In experiments on Bi (Cmce), a = 4.53, c = 4.87 Å (film, 1 layer, 295 K, STM, on the paper's own axes). In experiments on unstrained Bi (R-3m), the density is 9.7 g/cm³. At the PBE level, Bi-IV (space group Cmce, No. 64) (biaxially strained by +1% in the (001) plane) shows a unit cell dimension a of 11.68 Å, a lattice constant b of 6.870 Å, a length of lattice vector c of 6.589 Å, a calculated density of 10.50 g/cm³, an average nearest-neighbour interatomic distance of 3.324 Å and a d_min(Bi–first shell) of 3.310 Å.

At the r2SCAN level, a nanosheet of ScGeBiTe4 shows a unit cell dimension a of 4.269 Å, an average nearest-neighbour interatomic distance of 2.963 Å and a thickness t measured between outermost atomic centres of 10.68 Å.

Experimentally, ScAlO3 (Pnma) has a = 5.232, b = 7.205, c = 4.937 Å (283 K, diffraction, on the paper's own axes). Experimentally, unstrained ScAlO3 (perovskite, Pnma) has a density of 4.28 g/cm³. According to PBE, ScAlO3 perovskite (space group Pnma) (+2.4% biaxial strain in the (001) plane) has a unit cell dimension a of 5.390 Å, a lattice constant b of 7.474 Å, a length of lattice vector c of 4.896 Å, a calculated density of 4.039 g/cm³, an average nearest-neighbour interatomic distance of 1.950 Å and a d_min(Al–first shell) of 1.899 Å.

According to r2SCAN, orthorhombic IrPdSi2 (space group Pmn2_1, No. 31) has a unit cell dimension a of 3.509 Å, a lattice constant b of 5.448 Å, a length of lattice vector c of 6.070 Å, a calculated density of 10.15 g/cm³, an average nearest-neighbour interatomic distance of 2.397 Å and a d_min(Ir–first shell) of 2.409 Å.

At the PBE level, LaNdCuO4 (space group I4mm) (-0.8% uniaxial strain along [110]) shows a unit cell dimension a of 3.971 Å, a length of lattice vector c of 12.32 Å, a calculated density of 7.017 g/cm³, an average nearest-neighbour interatomic distance of 2.188 Å, a d_min(Cu–first shell) of 1.986 Å and a distance from Cu to its farthest first-shell neighbor of 1.986 Å.

At the PBE level, trigonal SnGe3Si8 (space group P3m1, No. 156) (uniaxial strain ∥ [0001]: -1%) shows a unit cell dimension a of 3.985 Å, a length of lattice vector c of 19.35 Å, a calculated density of 3.501 g/cm³, an average nearest-neighbour interatomic distance of 2.401 Å, a d_min(Sn–first shell) of 2.515 Å and a distance from Sn to its farthest first-shell neighbor of 2.593 Å.

Experiment gives unstrained LiTiO2 (Fm-3m) a density of 3.8 g/cm³ (powder, cubic, disordered Li and Ti). According to PBEsol, layered LiTiO2 (uniaxial strain ∥ [1-100]: +1.6%) has a unit cell dimension a of 2.909 Å, a length of lattice vector c of 14.78 Å, a calculated density of 4.032 g/cm³, an average nearest-neighbour interatomic distance of 2.055 Å, a d_min(O–first shell) of 2.042 Å and a distance from O to its farthest first-shell neighbor of 2.135 Å.

At the PBE+U level, trigonal Co4V2O9 (space group P-3c1, No. 165) shows a unit cell dimension a of 5.091 Å and a length of lattice vector c of 13.78 Å.

In experiments on C (P63/mmc), a = 2.461, c = 6.701 Å (hexagonal, 293 K) and the density is 3.52 g/cm³ (hexagonal diamond (lonsdaleite, 2H), theoretical density from lattice constants). At the rev-vdW-DF2 level, graphite (C) (space group P6_3/mmc, No. 194) shows a unit cell dimension a of 2.468 Å, a length of lattice vector c of 6.619 Å, a calculated density of 2.284 g/cm³, an average nearest-neighbour interatomic distance of 1.425 Å and a minimum C–neighbor distance d_min of 1.425 Å.

At the PBEsol level, YPt5 (space group P6/mmm) shows a unit cell dimension a of 5.275 Å, a length of lattice vector c of 4.407 Å, a calculated density of 16.64 g/cm³ and an average nearest-neighbour interatomic distance of 2.719 Å.

At the PBEsol level, trigonal ordered AlAs0.5Sb0.5 (space group P3m1, No. 156) (biaxially strained by -1% in the (0001) plane) shows a unit cell dimension a of 4.135 Å, a length of lattice vector c of 6.923 Å, a calculated density of 4.061 g/cm³, an average nearest-neighbour interatomic distance of 2.511 Å, a d_min(Sb–first shell) of 2.600 Å and a distance from Sb to its farthest first-shell neighbor of 2.665 Å.

According to PBEsol, a nanosheet of ordered Hf0.5Zr0.5Se2 has a unit cell dimension a of 3.723 Å, a lattice constant b of 6.447 Å, an average nearest-neighbour interatomic distance of 2.660 Å and a thickness t measured between outermost atomic centres of 3.158 Å.

At the r2SCAN level, Pb3CdTe4 (space group P4/mmm) shows a unit cell dimension a of 4.569 Å, a length of lattice vector c of 12.77 Å, a calculated density of 7.751 g/cm³ and an average nearest-neighbour interatomic distance of 3.119 Å.

According to r2SCAN, MgCo2O4 (space group Pmmn) (-1.2% biaxial strain in the (100) plane) has a unit cell dimension a of 5.584 Å, a lattice constant b of 9.811 Å, a length of lattice vector c of 4.755 Å, a calculated density of 5.257 g/cm³, an average nearest-neighbour interatomic distance of 1.903 Å and a d_min(Mg–first shell) of 2.015 Å.

According to rev-vdW-DF2, hexagonal ordered W0.25Mo0.75O2 (space group P-6m2, No. 187) (uniaxial strain ∥ [1-100]: -1%) has a unit cell dimension a of 2.802 Å, a length of lattice vector c of 20.02 Å, a calculated density of 7.262 g/cm³, an average nearest-neighbour interatomic distance of 2.030 Å, a d_min(W–first shell) of 2.038 Å and a distance from W to its farthest first-shell neighbor of 2.048 Å.

According to PBEsol, rhombohedral SnGeSi12 (space group R3m, No. 160) (biaxially strained by -0.75% in the (0001) plane) has a unit cell dimension a of 3.873 Å, a length of lattice vector c of 67.44 Å, a calculated density of 3.005 g/cm³, an average nearest-neighbour interatomic distance of 2.364 Å, a d_min(Sn–first shell) of 2.492 Å and a distance from Sn to its farthest first-shell neighbor of 2.581 Å.

According to r2SCAN, orthorhombic ordered Mo0.75W0.25Si2 (space group Immm, No. 71) (biaxially strained by +0.5% in the (010) plane) has a unit cell dimension a of 4.558 Å, a lattice constant b of 7.803 Å, a length of lattice vector c of 9.115 Å, a calculated density of 7.135 g/cm³, an average nearest-neighbour interatomic distance of 2.584 Å and a d_min(Si–first shell) of 2.567 Å.

At the PBE+D3(BJ) level, orthorhombic Al2AsPO8 (space group P222, No. 16) (biaxially strained by -2.4% in the (100) plane) shows a unit cell dimension a of 4.810 Å, a lattice constant b of 4.931 Å, a length of lattice vector c of 7.065 Å, a calculated density of 2.853 g/cm³, an average nearest-neighbour interatomic distance of 1.679 Å and a d_min(P–first shell) of 1.571 Å.

According to PBE, hexagonal Li2Fe3TeO8 (space group P6_3mc, No. 186) (under 1.5 GPa) has a unit cell dimension a of 5.921 Å, a length of lattice vector c of 9.859 Å, a calculated density of 4.848 g/cm³, an average nearest-neighbour interatomic distance of 1.954 Å, a d_min(O–first shell) of 1.832 Å and a distance from O to its farthest first-shell neighbor of 2.109 Å.

In experiments on unstrained Sn3N4 (γ, spinel, Fd-3m), the density is 7.42 g/cm³. At the r2SCAN level, β-Sn3N4 (biaxially strained by -1% in the (0001) plane) shows a unit cell dimension a of 8.768 Å, a length of lattice vector c of 3.459 Å, a calculated density of 5.943 g/cm³, an average nearest-neighbour interatomic distance of 2.024 Å, a d_min(N–first shell) of 2.017 Å and a distance from N to its farthest first-shell neighbor of 2.052 Å.

According to PBEsol, tetragonal ordered Ga0.5Al0.5Sb (space group P-4m2, No. 115) has a unit cell dimension a of 4.343 Å, a length of lattice vector c of 6.141 Å, a calculated density of 4.878 g/cm³ and an average nearest-neighbour interatomic distance of 2.656 Å.

According to r2SCAN, monoclinic ordered GaP0.5As0.5 (space group Cm, No. 8) (biaxially strained by -2% in the (100) plane) has a unit cell dimension a of 13.10 Å, a lattice constant b of 3.851 Å, a length of lattice vector c of 10.89 Å, a calculated density of 4.891 g/cm³, an average nearest-neighbour interatomic distance of 2.360 Å and a d_min(P–first shell) of 2.339 Å.

According to PBEsol, a nanosheet of TaWS4 has a unit cell dimension a of 3.232 Å, a lattice constant b of 5.614 Å, an average nearest-neighbour interatomic distance of 2.416 Å, a thickness t measured between outermost atomic centres of 3.127 Å, a d_min(W–first shell) of 2.409 Å and a distance from W to its farthest first-shell neighbor of 2.414 Å.

At the PBEsol level, trigonal AgCuAl (space group P3m1, No. 156) (uniaxial strain ∥ [0001]: +1.2%) shows a unit cell dimension a of 2.800 Å, a length of lattice vector c of 6.485 Å, a calculated density of 7.481 g/cm³, an average nearest-neighbour interatomic distance of 2.619 Å, a d_min(Al–first shell) of 2.558 Å and a distance from Al to its farthest first-shell neighbor of 2.803 Å.

Experiment gives CoAl2O4 (Fd-3m) a = 8.06 Å (spinel) and a density of 4370 kg/m³ (291 K). At the PBEsol level, CoAl2O4 spinel shows a unit cell dimension a of 8.084 Å, a calculated density of 4.448 g/cm³ and an average nearest-neighbour interatomic distance of 1.920 Å.

According to LDA, trigonal CdZnSSe (space group P3m1, No. 156) has a unit cell dimension a of 4.002 Å, a length of lattice vector c of 19.77 Å, a calculated density of 5.246 g/cm³, an average nearest-neighbour interatomic distance of 2.402 Å, a d_min(Zn–first shell) of 2.294 Å and a distance from Zn to its farthest first-shell neighbor of 2.440 Å.

According to PBE+U, monoclinic K3NaMnO4 (space group C2/c, No. 15) has a unit cell dimension a of 9.988 Å, a lattice constant b of 10.20 Å, a length of lattice vector c of 7.081 Å and an interaxial angle β in the conventional cell of 92.50 °.

According to PBE, GaScO3 (space group R3c) (+0.8% uniaxial strain along [11-20]) has a unit cell dimension a of 5.226 Å, a length of lattice vector c of 13.94 Å, a calculated density of 4.889 g/cm³, an average nearest-neighbour interatomic distance of 1.980 Å, a d_min(O–first shell) of 1.953 Å and a distance from O to its farthest first-shell neighbor of 2.191 Å.

According to PBEsol, monoclinic AlGa2N3 (space group Cc, No. 9) (uniaxial strain ∥ [100]: -0.5%) has a unit cell dimension a of 5.431 Å, a lattice constant b of 9.469 Å, a length of lattice vector c of 5.454 Å, a calculated density of 5.228 g/cm³, an average nearest-neighbour interatomic distance of 1.907 Å and a d_min(Ga–first shell) of 1.942 Å.

According to r2SCAN+D3(BJ), BiIr2NbS8 (space group Pmn21) (-1% biaxial strain in the (001) plane) has a unit cell dimension a of 3.535 Å, a lattice constant b of 11.93 Å, a length of lattice vector c of 11.58 Å, a calculated density of 6.415 g/cm³, an average nearest-neighbour interatomic distance of 2.411 Å and a d_min(S–first shell) of 2.312 Å.

According to PBEsol, tetragonal TiTa2Co9 (space group P4/mmm, No. 123) has a unit cell dimension a of 3.570 Å, a length of lattice vector c of 10.68 Å, a calculated density of 11.47 g/cm³, an average nearest-neighbour interatomic distance of 2.508 Å, a d_min(Ta–first shell) of 2.524 Å and a distance from Ta to its farthest first-shell neighbor of 2.543 Å.

According to r2SCAN+D3(BJ), monoclinic NbWS4 (space group Cm, No. 8) (biaxially strained by +2% in the (100) plane) has a unit cell dimension a of 12.15 Å, a lattice constant b of 3.319 Å, a length of lattice vector c of 5.768 Å, a calculated density of 5.859 g/cm³, an average nearest-neighbour interatomic distance of 2.429 Å and a d_min(S–first shell) of 2.416 Å.